Si2GeSn (#42) by GFN1-xTB (tight binding) → atomic volume 25.9 Å^3/atom
CuIr3 (#221) by r²SCAN → atomic volume 13.8 Å^3/atom
MoPt (#51), under biaxial strain of +2.25% in the (010) plane by MACE-MPA-0 (machine-learned potential) → atomic volume 15.7 Å^3/atom
dhcp gold by vdW-DF → atomic volume 18.8 Å^3/atom; vs measured: Au (Fm-3m): volume 16.96 Å³/atom (diffraction)
AlBNAs (#160), uniaxial strain ε = -1% along [0001] by GGA-PBEsol → atomic volume 12.3 Å^3/atom
CdO (Fm-3m) by GGA-PBE → atomic volume 13.8 Å^3/atom; vs measured: volume 12.95 Å³/atom (diffraction)
SrGaSiH (#156), under biaxial strain of +2% in the (0001) plane by GGA-PBE → atomic volume 19.7 Å^3/atom; vs measured: unstrained SrGaSiH (P3m1): volume 19.00 Å³/atom (diffraction)
3C-SiC (F-43m), +1.5% uniaxial strain along [111] by LDA → atomic volume 10.3 Å^3/atom; vs measured: unstrained SiC (F-43m): volume 10.35 Å³/atom (diffraction)
B2 VRu by PET-OMAD-S (machine-learned potential) → atomic volume 13.1 Å^3/atom; vs measured: volume 13.50 Å³/atom (diffraction)
TaMoCS (#156) by AM05 → atomic volume 12.5 Å^3/atom
Ga2AlP2As (#156) by GGA-PBE → atomic volume 21.8 Å^3/atom
potassium dichloroargentate (KAgCl2) (#123) by GGA-PBEsol → atomic volume 24.5 Å^3/atom
rocksalt calcium sulphide (#225) by PBE+D3 → atomic volume 22.8 Å^3/atom; vs measured: volume 23.03 Å³/atom (diffraction)
Sn3PbSe4 (#221) by r2SCAN+rVV10 → atomic volume 27.2 Å^3/atom
LiPd (#187) by PET-OMat-S (machine-learned potential) → atomic volume 14.1 Å^3/atom; vs measured: volume 13.70 Å³/atom (diffraction)
TaNb3P4 (#5) by PET-OMAD-S (machine-learned potential) → atomic volume 15.5 Å^3/atom